Computed values

| Crystal | Space group | System | Method | Remark | Volume [Å³/atom] | expt. |
|---|---|---|---|---|---|---|
| trigonal Cd₂Sn₄Se₅Te | P3m1 | - | DFT (r2SCAN) | - | 27 | - |
| tetragonal V₂CuAl | P4/mmm | - | revTPSS | - | 13 | - |
| MnAl | P4/mmm | - | hybrid DFT (HSE06) | doubtful | 15 | - |
| tetragonal SrCu₂O₂ | I4₁/amd | +1.6% uniaxial strain parallel to [110] | r2SCAN+D4 | - | 15 | - |
| trigonal RbGaPH | P3m1 | - | DFT (r2SCAN) | - | 21 | - |
| Sb4AlNAs4 | I-4 | +0.5% uniaxial strain along [110] | DFT (PBEsol) | - | 24 | - |
| Cu2ZnSnS4 | I-4 | -2.4% biaxial strain in the (001) plane | PET-OMat-S (machine-learned potential) | - | 20 | unstrained Cu2ZnSnS4 (I-4): volume = 20.02 Å³/atom (293 K, diffraction) |
| V4InGa | C2/m | - | PET-OMat-S (machine-learned potential) | - | 15 | - |
| monoclinic BAl₂As₂Sb | Pm | - | MACE-MPA-0 (machine-learned potential) | - | 22 | - |
| Y3CuGa2Al3 | P-62m | - | PET-OMAD-S (machine-learned potential) | - | 19 | - |
| cubic HgRhNiIn | F4̄3m | - | r2SCAN+rVV10 | - | 16 | - |
| tetragonal beryllium telluride (BeTe) | P4₂/mnm | - | PET-OMat-S (machine-learned potential) | - | 24 | - |
| tetragonal Sc₃InN₄ | I4/mmm | -1% uniaxial strain parallel to [001] | DFT (r2SCAN) | - | 12 | - |
| ZnSiN2 | I-42d | - | HISS | - | 10 | - |
| orthorhombic Ag₂HgGeSe₂Te₂ | Fmm2 | -3% uniaxial strain parallel to [100] | hybrid DFT (HSE06) | - | 29 | - |
| tetragonal lead orthosilicate (Pb₂SiO₄) | I4/mmm | - | DFT (PBEsol) | - | 13 | Pb2SiO4 (C2): volume = 16.01 Å³/atom (diffraction) |
| Pb3Sn2SeTe4 | I4mm | at 6 GPa | optB86b-vdW | - | 29 | - |
| trigonal In₂GaPSb₂ | P3m1 | - | DFT (PBEsol) | - | 29 | - |
| tetragonal CaRhSiN | P4/nmm | - | TPSS | - | 16 | - |
| Ta₂GaC MAX phase | - | - | HISS+SOC | - | 14 | - |
| HgZn3Te4 | Cm | - | hybrid DFT (HSE06) | - | 31 | - |
| orthorhombic BaCdO₂ | Pnma | - | MACE-MPA-0 (machine-learned potential) | - | 18 | volume = 16.86 Å³/atom (diffraction) |
| rhombohedral Lu₂Y₂GaN₅ | R3̄m | - | DFT (r2SCAN) | - | 13 | - |
| Au2Al2SeS3 | C2 | - | optB88-vdW | - | 22 | - |